{"compound": "Li3PSe4", "space_group": "Pmn21", "system": "at 3 GPa", "method": "DFT (r2SCAN)", "volume [Å³ per atom]": 21.2}
{"compound": "IrCuAl4", "space_group": "C2/m", "method": "MS0", "volume [Å³ per atom]": 14.0}
{"compound": "ordered CsSnCl₂.₅I₀.₅", "space_group": "Amm2", "system": "+1% biaxial strain in the (001) plane", "method": "hybrid DFT (HSE06)", "volume [Å³ per atom]": 39.1}
{"compound": "InHgPTe", "space_group": "R3m", "method": "DFT-PBEsol", "volume [Å³ per atom]": 29.5}
{"compound": "Al2NP", "space_group": "R3m", "system": "-3% biaxial strain in the (0001) plane", "method": "DFT-PBEsol", "volume [Å³ per atom]": 14.3}
{"compound": "Hg4Si3GeSe4", "space_group": "Cm", "method": "DFT (LDA)", "volume [Å³ per atom]": 21.6}
{"compound": "tantalum cobalt boride (TaCo₂B₂)", "space_group": "I4/mmm", "system": "-1.5% biaxial strain in the (110) plane", "method": "AM05", "volume [Å³ per atom]": 9.1}
{"compound": "hafnium titanium vanadium nitride (Hf₂TiVN₂)", "space_group": "Pm", "method": "SevenNet-l3i5 (machine-learned potential)", "volume [Å³ per atom]": 13.4}
{"compound": "thorium thallium indium fluoride (ThTlInF₆)", "space_group": "P6̄", "system": "+3% biaxial strain in the (0001) plane", "method": "PET-OMat-S (machine-learned potential)", "volume [Å³ per atom]": 18.9}
{"compound": "CrLi₂OCl₅", "space_group": "Cm", "method": "hybrid DFT (HSE06)", "volume [Å³ per atom]": 22.8}
{"compound": "ordered Sr₀.₅Ca₀.₅Cl₂", "space_group": "Cmmm", "method": "DFT (LDA)", "volume [Å³ per atom]": 28.8}
{"compound": "W6PbGe2P3", "space_group": "Cmm2", "method": "PET-OMAD-S (machine-learned potential)", "volume [Å³ per atom]": 15.7}
{"compound": "lanthanum copper oxide (LaCuO₂)", "space_group": "P6₃/mmc", "system": "+0.5% biaxial strain in the (0001) plane", "expt.": "unstrained LaCuO2 (R-3m): volume = 18.10 Å³/atom (diffraction)", "method": "PBEsol+D3(BJ)", "volume [Å³ per atom]": 17.4}
{"compound": "Ir-Cu-Al compound Ir₂CuAl₄", "space_group": "R3̄m", "method": "hybrid DFT (HSE06)", "volume [Å³ per atom]": 14.6}
{"compound": "2H-copper(I) gallium oxide", "space_group": "P6₃/mmc", "expt.": "CuGaO2 (R-3m): volume = 11.32 Å³/atom (diffraction)", "method": "DFT (r2SCAN)", "volume [Å³ per atom]": 11.0}
{"compound": "Ta-Ga-Al compound TaGa₂Al", "space_group": "I4̄m2", "method": "SevenNet-l3i5 (machine-learned potential)", "volume [Å³ per atom]": 16.0}
{"compound": "NaBiHf2O6", "space_group": "Imm2", "system": "-2% uniaxial strain along [001]", "method": "DFT-PBEsol", "volume [Å³ per atom]": 13.0}
{"compound": "Au3TaS4", "space_group": "P-43m", "method": "DFT (r2SCAN)", "volume [Å³ per atom]": 26.1}
{"compound": "Hf-W compound HfW", "space_group": "Fd3̄m", "method": "HISS", "volume [Å³ per atom]": 18.2}
{"compound": "Ti-Os compound Ti₃Os", "space_group": "Immm", "method": "hybrid DFT (HSE06)", "volume [Å³ per atom]": 15.7}
{"compound": "ordered CdS₀.₅Se₀.₅", "space_group": "P4̄m2", "method": "DFT (r2SCAN)", "volume [Å³ per atom]": 27.1}
{"compound": "barium osmium hydride (Ba₂OsH₆)", "space_group": "Fm3̄m", "method": "PET-OMat-S+D3(BJ) (machine-learned potential)", "volume [Å³ per atom]": 14.3}
{"compound": "Y-Ni-Ga compound Y₂Ni₂Ga", "space_group": "Immm", "method": "DFT (LDA)", "volume [Å³ per atom]": 17.1}
{"compound": "Ba-Pt-Au compound BaPt₄Au", "space_group": "P6̄m2", "method": "DFT (r2SCAN)", "volume [Å³ per atom]": 19.8}